Computed values

tetragonal Mo2N (dimolybdenum nitride) (space group I41/amd, No. 141) was studied in PBEsol, where its formation energy equals -0.43 eV/atom. In the lab, it shows a formation enthalpy of -69.61 kJ/mol (powder, 298 K, combustion calorimetry).
ZnTiO3 (space group C2/m) was studied in PBE (remark: doubtful: it includes the strain energy of another functional's geometry), where its formation energy equals -2.28 eV/atom. As measured, ZnTiO3 (R-3) has a formation enthalpy of -309.1 kcal/mol (298 K).
Within PBE, orthorhombic Ge3 Tb3 V2 (space group Cmcm, No. 63) is found to have a formation energy of -0.56 eV/atom.
trigonal Al1 Ga2 N3 (space group P3m1, No. 156) was studied in PET-OMat-S (machine-learned potential), where its formation energy equals -0.83 eV/atom.